Simulation summary

Ir$_{6}$GaAl$_{5}$ (space group Cmmm, orthorhombic) / AM05 / average DOS within approximately ±0.4 eV of the Fermi level 0.369 states/eV per atom
Hg$_{3}$Zn$_{3}$Se$_{4}$Te$_{2}$ (space group Cm, monoclinic), biaxially strained by -0.8% in the (100) plane / PET-MAD-S 1.6+D3(BJ) (machine-learned potential) / average volume per atom 27.3 Å3/atom
Pb$_{3}$HgS$_{4}$ (space group P$\bar{4}$3m, cubic) / DFT (r2SCAN) / formation energy per atom -0.34 eV/atom
TaCoNi$_{2}$ (space group P4/mmm, tetragonal) / hybrid DFT (HSE06) / elastic stiffness coefficient c$_{33}$ 402.8 GPa / elastic stiffness coefficient c$_{44}$ 142.8 GPa / Hill-averaged Poisson ratio 0.289 / polycrystalline P-wave velocity 5.781 km/s / polycrystalline transverse sound velocity 3.150 km/s / θ$_{D}$ from elastic constants 460.0 K
TeBr (space group P-1) / DFT (LDA) / electron effective mass 0.28 m_0
Ru$_{2}$CuAl$_{6}$ (space group C2/m, monoclinic), Immm ordering / optB88-vdW / average DOS within approximately ±0.4 eV of the Fermi level 0.473 states/eV per atom
Pb$_{4}$H$_{6}$Cl$_{10}$Si$_{4}$ (space group P$\bar{1}$, triclinic), -2.4% strain applied along the [100] axis / r2SCAN+D3(BJ) (remark: doubtful) / directional harmonic mean hole mass ⟨1/m$_{h}$*⟩⁻¹ 5.195 m_0
LuScSi (space group I4/mmm, tetragonal) / rMS-RPBEl / average volume per atom 22.0 Å3/atom
ScTaPt$_{4}$Ga$_{2}$ (space group P$\bar{6}$m2, hexagonal), at p = 9 GPa / HSE12s+SOC / calculated electronic band gap 0.00 eV
CoFe$_{3}$N$_{4}$ (space group Pc, monoclinic) / PBEsol+DMFT / largest persistent d-electron local moment in the paramagnet 0.298 μ_B / maximum equal-time d-shell moment 1.846 μ_B / quasiparticle mass enhancement 1.379
Mg2Si (space group Fm-3m), +2.4% uniaxial strain along [111] / GLLB-SC / calculated electronic band gap 0.56 eV [experimental value: unstrained Mg2Si (antifluorite, Fm-3m): band gap = 0.77 eV (0 K, indirect)]
Zr2NbFe2 (space group Immm) / PET-OMat-S (machine-learned potential) (remark: without LO-TO splitting) / top zone-centre optical mode 218 1/cm
Cs2Rb2KCuSb2 (space group R-3m) / DFT-PBEsol / formation energy per atom -0.33 eV/atom
tetragonal yttrium disilicide / hybrid DFT (HSE06) / bulk modulus K 91 GPa
Cd$_{3}$Hg$_{3}$SSe$_{5}$ (space group P3m1, trigonal) / PET-OMat-S+D3(BJ) (machine-learned potential) (remark: without LO-TO splitting) / top zone-centre optical mode 262 1/cm
Pb$_{4}$SnSe$_{2}$Te$_{3}$ (space group R3m, rhombohedral) / GFN1-xTB (tight binding) / lowest optical phonon frequency at Γ (imaginary shown as negative) 12.21 1/cm
Fe$_{2}$Co (space group P$\bar{3}$m1, trigonal) / WC / magnetic moment 2.26 μB per atom
Rh$_{2}$NiAl$_{4}$ (space group R$\bar{3}$m, rhombohedral), biaxially strained by -4.5% in the (0001) plane / DFT (r2SCAN) / lattice strain perpendicular to the (0001) planes 4.632 %
C$_{18}$H$_{10}$Cl$_{2}$O$_{2}$S$_{2}$ (space group P$\bar{1}$, triclinic) / rVV10 / calculated smallest valence-to-conduction band gap at the same k-point 1.242 eV [experimental value: optical gap = 2.08 eV (295 K, optical spectroscopy)]
Sc$_{3}$IrRhPb (space group I4/mmm, tetragonal) / DFT (r2SCAN) / formation energy per atom -0.89 eV/atom
La$_{2}$FeRhGe$_{4}$ (space group Amm2, orthorhombic), biaxially strained by +1.5% in the (010) plane / vdW-DF2 / calculated electronic band gap 0.00 eV
Y3CuSnSe7 (space group P6_3, #173) / CAM-B3LYP / calculated smallest valence-to-conduction band gap at the same k-point 4.852 eV
InGa$_{2}$BAs$_{4}$ (space group P$\bar{4}$m2, tetragonal) / DFT (LDA) (remark: doubtful: the gap is so narrow that the bands may be inverted) / electron effective mass 0.03 m_0
In$_{3}$GaSe$_{3}$S (space group R3m, rhombohedral), +1.2% [11$\bar{2}$0]/[0001] shear strain / DFT (LDA) / directional harmonic mean hole mass ⟨1/m$_{h}$*⟩⁻¹ 0.131 m_0